Calculated properties

Task: estimate the r2SCAN result for the MnCoPdNi (110) surface (Pmm2, No. 25) (film 4.2 angstroms in thickness).
Answer: work function 4.68 eV

Q: What does HSE06@PBE give for the Mg₂SSe (11-20) surface (P3m1, No. 156) (film 8.3 angstroms in thickness)?
A: The computed smallest direct gap is 4.006 eV.

Q: What does WC give for the (010) surface of HfWO4 (Pmmm) (3.4 Å film)?
A: The surface energy is 1.38 J/m2.

Task: estimate the PBE result for S(N) (next to 2 Ge and 1 Si) in Ge₃Si₃N₈ (P-6, No. 174) (sublattice concentration 1/16).
Answer: net spin moment of the cell 0.946 μB and largest spin moment on one atom 0.195 μB

Q: What does PBEsol give for ScBSe3 (I-4m2) (remark: without LO-TO splitting)?
A: The highest zone-center phonon frequency is 599 cm-1.

Q: What does rev-vdW-DF2 give for the (11-20) surface of Cd3S2Se (P3m1) (4.3 Å film)?
A: The ionization energy is 6.07 eV.

Q: What does PBEsol give for Au₅CuSn₆ (P-3m1, No. 164)?
A: The lattice constant a is 4.303 Å, the lattice constant c is 16.30 Å, the density is 11.19 g/cm³, the mean distance to the nearest neighbour is 2.746 Å and the shortest distance between two atoms is 2.566 Å.

Q: What does mBJ give for Hf₂GeSi₃N₈ (Pm, No. 6)?
A: The mean electron effective mass is 0.83 m_e.

In experiments on GaN (P63mc), the band gap is 3.4 eV (wurtzite, optical).
Task: estimate the TASK result for gallium(III) nitride.
Answer: computed widest gap near the Fermi level 2.867 eV and computed gap between filled and empty levels 2.867 eV

In the lab, NiSi (Pnma) shows a work function of 4.7 eV.
Task: estimate the optB88-vdW result for the (100) surface of MnP-type NiSi (Pnma) (10.3 Å film).
Answer: work function 4.79 eV

Q: What does HSE03 give for a neutral Al vacancy in InAlO3 (P63/mmc) (30-atom cell)?
A: The computed widest gap near the Fermi level is 2.525 eV, the computed gap between filled and empty levels is 0.487 eV, the net spin moment of the cell is 3 μB and the largest spin moment on one atom is 0.632 μB.

Task: estimate the r2SCAN+D4 result for a two-dimensional (2D) nanosheet of Bi₄InSbTe₉ (Cm, No. 8) (2 monolayers) (remark: doubtful).
Answer: electron affinity 4.80 eV

Q: What does LAK give for a sheet of Sn4S5Se3 (Pm) (2 layers) (remark: doubtful)?
A: The ionization energy is 6.44 eV.

Experimentally, WSi2 (I4/mmm) has a formation enthalpy of -91.8 kJ/mol.
Q: What does r2SCAN give for C40 tungsten disilicide (remark: doubtful: it includes the strain energy of another functional's geometry)?
A: The formation energy is -0.23 eV/atom.

Task: estimate the SCAN result for V(Se) (q = 0) (next to 3 Pt) in TiPtSe₄ (P-3m1, No. 164) (24 atoms per supercell, pure elements as reference) (remark: doubtful: it includes the strain energy of another functional's geometry).
Answer: formation energy 1.94 eV

Q: What does PBE+D3 give for a two-dimensional (2D) nanosheet of aluminium chloride (C2/m, No. 12) (1 layer thick)?
A: The electron affinity is 2.36 eV.